Simulation summary

Pt₂Ta in Cmcm, no. 63 by optB88-vdW -> average volume per atom 16.4 Å³/atom; vs experimental value: volume 15.90 Å³/atom (diffraction)
ZnPt₂Au in I-4m2, no. 119, -3% biaxial strain in the (001) plane, other dimensions held by PBEsol -> frequency of the lowest Γ-point optical mode (negative values denote imaginary frequencies) 107.5 1/cm